DFT results

Compound	Space group	Case	lab value	Theory	Remark	Result
SrSe3	Pca2_1	-	-	r2SCAN+rVV10	-	elastic shear modulus 12 GPa; E-modulus 33 GPa
ThBeB3	P4/mbm	-	-	r2SCAN	-	bulk resistivity at room temperature 19.3 μΩ cm
ramsdellite-type TiO2(001) surface	-	-	TiO2 (P42/mnm): ionisation energy 7.36 eV (single crystal, (001) face, photoelectron spectroscopy)	r2SCAN	-	IP 7.90 eV
Pt2HfO6	P-31m	-	-	r2SCAN	-	proportion of the positive part of the thermal expansion coefficient α at 300 K cancelled by phonons with Grüneisen parameter γ < 0, from the r2SCAN functional 2 %; mean linear thermal expansion coefficient at 300 K within the full quasi-harmonic approximation (r2SCAN) 3.9 10⁻⁶/K
NaMoO2	P63/mmc	-	-	r2SCAN+U	-	average volume per atom 11.8 Å3/atom
B2 PdBe	Pm-3m	-	volume 11.13 Å³/atom (diffraction)	r2SCAN	-	average volume per atom 11.1 Å3/atom
VO	C2/m	-	VO (face-centred cubic, Fm-3m): formation enthalpy -431.8 kJ/mol (298 K)	the RPA on formation and cohesion (on r2SCAN's orbitals)	from bcc V and O2 molecules	formation energy from exact exchange plus RPA correlation (EXX+RPA) -2.00 eV atom⁻¹
RbK2AgAl4O8(001) surface	P2_12_12_1	-	-	r2SCAN+rVV10	-	E_surf 1.41 J/m²
Cs2RbBiTe3(201) surface	P2_13	-	-	r2SCAN+rVV10	-	E_surf 0.26 J/m²
Li2Ca11Si4S14(0001) surface	P-3m1	-	-	r2SCAN+rVV10	-	E_surf 0.27 J/m²
FeAl2Si	P4_2/mnm	-	-	r2SCAN	-	bulk modulus B 125 GPa
MgAu2SiTe4	I-42m	-	-	r2SCAN+rVV10	-	average volume per atom 30.1 Å3/atom
CoAuO2	R-3m	-	-	r2SCAN+U	-	magnetization M 0.00 μB per atom
GeSbTe(0001) surface	P-3m1	-	-	r2SCAN+rVV10	-	E_surf 0.19 J/m²
Cu3Au-type Pd3Sn	-	-	-	G0W0@r2SCAN	-	G0W0 quasiparticle lifetime of electrons 2 eV above the Fermi level 14.8 fs; electron IMFP at 2 eV (G0W0) 15.8 nm; electron IMFP at 5 eV (G0W0) 2.9 nm; τ_h at 2 eV (G₀W₀) 4.8 fs; hole λ_inel (2 eV, G₀W₀) 1.0 nm
TaW2C2	R-3m	-	-	r2SCAN, intrinsic part, bands filled at 300 K	-	r²SCAN intrinsic SHC for a spin current polarized along its flow direction 80 ħ/e S/cm; spin Hall conductivity (r2SCAN) -683 ħ/e S/cm
Mg2ZnS3	Cmc2_1	-	-	TASK	-	TASK-calculated energy separation between the lowest direct gap and the fundamental gap 0.00 eV
Cs2CrTe2	Ibam	-	-	HSE06	-	theoretical minimum direct band gap 0.66 eV
LaZn2NbN4	P3_121	-	-	HSE06	-	theoretical bandgap energy 2.93 eV
ordered ZnSe0.25S0.75(210) surface	P-43m	-	-	r2SCAN	-	E_surf 0.87 J/m²
Sc2NiRu	Fm-3m	gap: HSE06, wavelength: 365, period: 100, width: 30, height: 150	-	Meep, on r2SCAN	-	ER of the wire-grid polarizer (WGP) at 365 nm 34.9 dB; transmittance of the wire-grid polariser at a wavelength of 365 nm 63 %
Sc3TaS7	R-3	(11-20) surface	-	r2SCAN	-	E_surf 0.50 J/m²
Lu2Ir5InB2	P4/mbm	-	-	PBEsol	-	elastic shear modulus 97 GPa; E-modulus 253 GPa
ThNi2Si2	I4/mmm	-	-	r2SCAN	-	magnetization M 0.00 μB per atom
Li6Cu2ZnGe3	Imm2	(100) surface	-	r2SCAN+rVV10	-	vacuum work function 3.99 eV
Ta4W3Sn	Im-3m	-	-	r2SCAN+rVV10	-	ΔE_f -0.03 eV atom⁻¹
MgIr2O4(331) surface	Fd-3m	-	-	r2SCAN	-	E_surf 1.44 J/m²
Ti2V2O9	C2/c	-	-	r2SCAN	-	elastic shear modulus 83 GPa; E-modulus 211 GPa
HgSiO3	P6_3/m	-	-	r2SCAN0	-	ε_∞ 2.49; lowest zone-centre optical mode frequency -21 cm⁻¹; maximum phonon frequency ω_max at Γ (with NAC) 1107 cm⁻¹
Bi2Te3-type In2Te3	-	-	-	r2SCAN, from the Fermi surface	-	mean plasma energy ħω_p from r²SCAN 2.80 eV
BeSi2O5	Ccc2	-	-	r2SCAN	-	bulk modulus B 79 GPa
Mg4Cu3AgSb4	I-4c2	(001) surface	-	r2SCAN+rVV10	-	IP 4.30 eV